{"compound": "In4GaP4As", "space_group": "No. 119", "method": "GFN1-xTB (tight binding)", "volume [Å³ per atom]": 25.8}
{"compound": "tantalum titanium aluminum boride TaTi2AlB", "space_group": "No. 123", "method": "PBEsol+DMFT", "largest lasting moment of a d shell in the paramagnet [μB]": 0.127, "largest instantaneous moment of a d shell [μB]": 1.596, "mass enhancement of the quasiparticles": 1.126}
{"compound": "sodium indium rhodium chloride Na2InRhCl6", "space_group": "No. 146", "method": "HSE", "remark": "without LO-TO splitting", "highest zone-center phonon [cm⁻¹]": 261}
{"compound": "strontium lead sulfide Sr3PbS4", "space_group": "No. 47", "system": "in the unit cell of Sr3PbSe4", "method": "r²SCAN", "mean distance to the nearest neighbour [Å]": 3.122, "mean distance from the S site to its 6 nearest neighbours [Å]": 3.128}
{"compound": "Y2Pd2CdHgGe4", "space_group": "C222", "method": "optPBE-vdW", "remark": "doubtful: the cell and its end members may not have kept one structure", "energy of mixing from YPdCdGe2 and YPdHgGe2 in the I-4m2 structure [meV/atom]": 1.843}
{"compound": "chalcopyrite silver indium telluride", "measured": "volume 33.02 Å³/atom (diffraction)", "method": "HISS+SOC", "volume [Å³ per atom]": 33.8}
{"compound": "Na4H2O2BrCl", "space_group": "Pm", "method": "OFR2", "remark": "doubtful", "hole mass (harmonic mean over directions) [m_e]": 1.371}
{"compound": "Sc2BiAsO6", "space_group": "No. 160", "method": "GGA-PBEsol", "calculated smallest direct gap [eV]": 3.720}
{"compound": "Li2ZnSiS4", "space_group": "No. 31", "method": "PET-OMat-S+D3(BJ) (machine-learned potential)", "formation energy [eV per atom]": -1.12}
{"compound": "strontium thallium gallium phosphide SrTlGaP2", "space_group": "No. 12", "method": "r²SCAN", "density [g/cm³]": 5.625, "mean distance to the nearest neighbour [Å]": 2.592, "lattice constant a [Å]": 17.72, "lattice constant b [Å]": 4.036, "lattice constant c [Å]": 7.064, "β of the conventional cell [°]": 98.00}
{"compound": "Sc4InB2S", "space_group": "No. 187", "method": "r²SCAN", "volume [Å³ per atom]": 18.2}
{"compound": "L12 ScIr3", "space_group": "Pm-3m", "method": "r2SCAN+rVV10", "density of states within about 0.2 eV of the Fermi level [states/eV per atom]": 0.972, "mean Fermi velocity [10⁵ m/s]": 4.167, "Drude plasma energy (mean over directions) [eV]": 6.571, "resistivity times mean free path, ρλ (mean over directions) [10⁻¹⁶ Ω m²]": 6.148}
{"compound": "ZnHfN2", "space_group": "I-42d", "method": "r²SCAN", "lattice constant a [Å]": 4.701, "lattice constant c [Å]": 9.727, "density [g/cm³]": 8.400, "mean distance to the nearest neighbour [Å]": 2.055, "shortest distance from Hf to its first shell of neighbours [Å]": 2.050, "longest distance from Hf to its first shell of neighbours [Å]": 2.050}
{"compound": "titanium cobalt sulfide TiCoS2", "space_group": "No. 162", "method": "PET-OMat-S (machine-learned potential)", "bulk modulus [GPa]": 102}
{"compound": "LiCa2AsO", "space_group": "No. 123", "method": "PBEsol+D3", "formation energy [eV per atom]": -2.03}
{"compound": "calcium cadmium zinc telluride CaCdZn2Te4", "space_group": "No. 160", "method": "r2SCAN+D3(BJ)-ATM", "remark": "without LO-TO splitting", "highest zone-center phonon [cm⁻¹]": 238}
{"compound": "NaLuAs2O7", "space_group": "No. 5", "method": "WC", "formation energy [eV per atom]": -1.93}
{"compound": "sodium calcium lanthanum bromide NaCaLaBr6", "space_group": "No. 143", "system": "in the unit cell of NaSrLaBr6", "method": "GGA-PBEsol", "static dielectric constant": 13.0}
{"compound": "yttrium copper oxide Y3CuO6", "space_group": "No. 2", "method": "DFT-LDA", "remark": "doubtful", "hole mass (harmonic mean over directions) [m_e]": 1.345}
{"compound": "GeSi5", "space_group": "No. 156", "system": "at 0.5 gigapascals", "method": "r²SCAN", "lattice constant a [Å]": 3.865, "lattice constant c [Å]": 9.458, "density [g/cm³]": 2.892, "mean distance to the nearest neighbour [Å]": 2.356, "shortest distance from Si to its first shell of neighbours [Å]": 2.345, "longest distance from Si to its first shell of neighbours [Å]": 2.398}
{"compound": "BeZn4Se2Te3", "space_group": "Cm", "system": "at 1 GPa", "method": "r²SCAN", "remark": "without LO-TO splitting", "highest zone-center phonon [cm⁻¹]": 480}
{"compound": "chalcopyrite silver aluminum telluride", "system": "uniaxial [110] strain of -0.8%", "method": "r²SCAN", "static dielectric constant": 9.5}
{"compound": "Zr4CN3", "space_group": "No. 166", "system": "at 3 gigapascals", "method": "PET-MAD-S 1.6 (machine-learned potential)", "remark": "without LO-TO splitting", "highest zone-center phonon [cm⁻¹]": 571}
{"compound": "magnesium cadmium sulfide MgCdS2", "space_group": "No. 166", "method": "evGW0@PBEsol", "calculated band gap [eV]": 2.71}
{"compound": "TiRh2Li intermetallic", "space_group": "No. 123", "method": "HSE", "bulk modulus [GPa]": 151}
{"compound": "In3AlP3As", "space_group": "No. 38", "method": "r²SCAN", "remark": "without LO-TO splitting", "highest zone-center phonon [cm⁻¹]": 398}
{"compound": "SrMgIn2Al intermetallic", "space_group": "No. 119", "method": "PBEsol+D3(BJ)", "volume [Å³ per atom]": 24.5}
{"compound": "tetragonal Zr2Fe", "measured": "band gap 0 eV (a metal, no gap)", "method": "HISS", "calculated band gap [eV]": 0.00}
{"compound": "LaBiRuAlO6", "space_group": "R3", "system": "at 6 GPa", "method": "SevenNet-0 (machine-learned potential)", "lowest optical phonon at the zone centre (negative if imaginary) [cm⁻¹]": 103.3}
{"compound": "InAl2NAs2", "space_group": "Cm", "system": "at 8 GPa", "method": "GGA-PBEsol", "density of states within about 0.2 eV of the Fermi level [states/eV per atom]": 0.106}
{"compound": "lithium tantalum bismuth oxide Li2TaBiO6", "space_group": "No. 146", "system": "+1.5% biaxial strain parallel to (0001), zero out-of-plane strain", "method": "M06-HF", "calculated smallest direct gap [eV]": 9.458}
{"compound": "strontium calcium bismuth oxide SrCaBi4O8", "space_group": "No. 8", "method": "rVV10", "volume [Å³ per atom]": 18.0}